First-principles data

We ran optB86b-vdW on tetragonal LaAuSb2 (space group P4/nmm) and found that its longitudinal sound speed is 3.45 km s⁻¹, its speed of sound (shear) is 1.79 km s⁻¹ and its TD is 200 K.

As measured, MgCu2 (Fd-3m) has a Debye temperature of 332 K (C15). We ran rVV10 on MgCu2 (space group Fd-3m) and found that its longitudinal sound speed is 4.93 km s⁻¹, its speed of sound (shear) is 2.50 km s⁻¹ and its TD is 340 K.

When LiCl (Fm-3m) is measured, the longitudinal speed of sound is 5.26 km/s (298 K), the transverse speed of sound is 3.06 km/s (at 298 K) and the Debye temperature is 422 K (calorimetric, low-temperature limit). When rock-salt lithium chloride (space group Fm-3m) is calculated with SCAN, the longitudinal sound speed is 5.65 km s⁻¹, the speed of sound (shear) is 3.38 km s⁻¹ and the TD is 436 K.

As measured, Li (Im-3m) has a longitudinal speed of sound of 6030 m/s, a transverse speed of sound of 2.3 km/s (polycrystal, 295 K, ultrasonic pulse-echo) and a Debye temperature of 352 K (0 K, calorimetric). We ran vdW-DF3-opt2 on bcc elemental lithium and found that its longitudinal sound speed is 5.87 km s⁻¹, its speed of sound (shear) is 2.76 km s⁻¹ and its TD is 298 K.

We ran r2SCAN on tetragonal NaAlGe (space group P4/nmm) and found that its longitudinal sound speed is 4.92 km s⁻¹ and its speed of sound (shear) is 2.90 km s⁻¹.